{"formula": "lutetium chloride", "sg": "No. 59", "xc": "vdW-DF", "volume [Å³/atom]": 28.1}
{"formula": "α-Ga4GeO8", "case": "under uniaxial strain of +1.5% in the [010] direction", "xc": "r2SCAN", "volume [Å³/atom]": 11.0, "measured": "unstrained Ga4GeO8 (C2/m): volume 10.84 Å³/atom (diffraction)"}
{"formula": "HgMg2S2Te", "sg": "No. 44", "xc": "PBEsol", "volume [Å³/atom]": 26.3}
{"formula": "HfZr3Mo2Si4", "sg": "Amm2", "case": "+2% biaxial strain in the (001) plane", "xc": "PBEsol", "volume [Å³/atom]": 17.1}